Simulation summary

compound	space group	case	method	remark	result	experimental value
orthorhombic Ta₃Mn	Cmmm	-	HSE06	-	computed band gap 0.00 eV	-
tetragonal La₂Zr₂O₅Te₂	I4/mmm	-	HSE06	-	computed band gap 1.82 eV	-
triclinic Li₃MgSc₄Pt₄	P1̄	-	r2SCAN	-	mean distance from Li to its 12 nearest neighbours 2.887 Å	-
Sr2NiAl2Ga	P-6m2	-	PBEsol	-	bulk modulus 44 GPa	-
WC-type molybdenum monophosphide	-	biaxially strained by -1% in the (112̄0) plane	HISS	-	computed band gap 0.00 eV	unstrained MoP (P-6m2): band gap 0 eV (a metal, no gap)
tetragonal V₄MoAl	P4/mmm	pressure: 2 GPa	PBEsol+SOC	-	computed band gap 0.00 eV	-
rhombohedral La₂Ge₂Se	R3̄m	+1.5% [0001]/[112̄0] shear strain	r2SCAN	-	lowest optical phonon at the zone centre (negative if imaginary) 86.01 cm⁻¹	-
monoclinic ordered PbSe₀.₂Te₀.₈	C2/m	(010)-plane biaxial strain: +3%, cell clamped out of plane	TASK	-	computed band gap 1.63 eV	-
orthorhombic KNa₂H₂F	Amm2	-	vdW-DF-cx	-	computed band gap 3.68 eV	-
orthorhombic Sc₃Pt₂Al	Immm	biaxially strained by -2% in the (001) plane	r2SCAN+SOC	-	density of states within about 0.2 eV of the Fermi level 0.541 states/eV per atom; energy relative to the unstrained cell 8.013 meV/atom; mean in-plane stress, positive in tension -3.549 GPa	-
rhombohedral Li₂NaInCl₆	R3	(101̄0)-plane biaxial strain: -2.4%, cell clamped out of plane	HSE06	without LO-TO splitting	highest zone-center phonon frequency 293 cm⁻¹	-
tetragonal Li₂TlPO₄	I4̄2m	under uniaxial strain of -1.5% in the [100] direction, other dimensions fixed	HSE06	without LO-TO splitting	highest zone-center phonon frequency 1007 cm⁻¹	-
orthorhombic MgZn₄SeTe₄	Imm2	uniaxially strained by +2.4% along [001]	HSE06	-	computed band gap 2.17 eV	-
Zn8SeTe7	P3m1	-3% biaxial strain in the (10-10) plane	PET-OMAD-S (machine-learned potential)	-	lowest optical phonon at the zone centre (negative if imaginary) 18.84 cm⁻¹	-
tetragonal YPdZnGe₂	I4̄m2	-	MACE-MPA-0 (machine-learned potential)	-	volume 18.3 Å³ per atom	-
IrRhPt10	I4/mmm	+3% biaxial strain in the (001) plane, other dimensions held	PET-OMAD-S (machine-learned potential)	-	lowest optical phonon at the zone centre (negative if imaginary) 45.55 cm⁻¹	-